At the PBEsol level, Na2BaNBr (P4/mmm) (remark: without LO-TO splitting) shows a top optical phonon of 343 cm⁻¹.

According to PBE, the Ga-Sn compound GaSn (P63/mmc) (remark: without LO-TO splitting) has a top optical phonon of 138 cm⁻¹.

According to LDA, InAlN2 (Cm) (+3% uniaxial strain along [100], other dimensions held) has an energy relative to the unstrained cell of 9.210 meV/atom and a uniaxial stress, positive in tension of 8.325 GPa.

At the PBEsol level, zinc-blende CdTe (F-43m) (-3% biaxial strain in the (001) plane, other dimensions held) (remark: without LO-TO splitting) shows a top optical phonon of 160 cm⁻¹. In the lab, unstrained CdTe (F-43m) shows a highest zone-centre phonon of 141 cm⁻¹ (Raman scattering).

According to LDA, GaIn2As2Sb (P3m1) has an energy of formation of -0.14 eV per atom.

At the PBE+D3(BJ) level, Ga2TeSe (P3m1) (-0.8% biaxial strain in the (0001) plane) shows a lowest optical phonon at the zone centre (negative if imaginary) of 20.61 cm⁻¹.

According to PBEsol, scandium indium aluminum nitride (Sc2InAlN4) (P4/mmm) (-1.5% uniaxial strain along [001]) has a volume of 10.9 Å³ per atom.

According to PBEsol, tantalum oxide (Ta2O5) (Cmmm) has a static permittivity of 123.5. Measurements on Ta2O5 (phase not stated) find a static permittivity of 25 (298 K, approximate).

According to PBE, GaAlAsSb (R3m) (+1% uniaxial strain along [0001]) has an energy relative to the unstrained cell of 0.825 meV/atom and a uniaxial stress, positive in tension of 1.024 GPa.

According to PBE, ZnIn2SiO6 (R-3) (+2% biaxial strain in the (0001) plane) has a lattice constant a of 5.442 Å, a lattice constant c of 13.05 Å, a density of 6.238 g/cm³, a mean distance to the nearest neighbour of 1.932 Å, a shortest distance from In to its first shell of neighbours of 2.136 Å and a longest distance from In to its first shell of neighbours of 2.136 Å.

According to r2SCAN, a sheet of Ca2CuO2Br2 has a work function of 5.57 eV.

According to PBEsol, barium manganese tin oxide (BaMn2SnO6) (P4/mmm) (at 1.5 GPa) has a net moment of 0.60 μB per atom.

At the SevenNet-0 (machine-learned potential) level, barium silver selenide (BaAg2Se2) (I4/mmm) (remark: without LO-TO splitting) shows a top optical phonon of 145 cm⁻¹.

According to MACE-MPA-0 (machine-learned potential), AgSn3 (P-6m2) (remark: without LO-TO splitting) has a top optical phonon of 108 cm⁻¹.

At the PBE level, Zr3Ge3N8 (C2) shows an energy of formation of -0.63 eV per atom.

According to PBEsol+D3(BJ), Sb (P63/mmc) has a mean Fermi velocity of 11.07 10⁵ m/s.